Calculated properties

compound & space group & observed & functional & remark & result \\
\hline
scottyite (BaCu2Si2O7) & - & ordered moment = 0.16 μB (for Cu, neutron diffraction) & r2SCAN & - & largest atomic moment 0.65 μB; magnetisation 0.00 T; lead of parallel spins over the best other order -31 meV per magnetic atom \\
Co1 Cu3 Ni1 & R3m & - & r2SCAN & the magnetic order is undecided & largest atomic moment 1.99 μB; magnetisation 0.53 T; size of the spin polarisation at Fermi level 48 %; lead of parallel spins over the best other order 0.0 meV per magnetic atom \\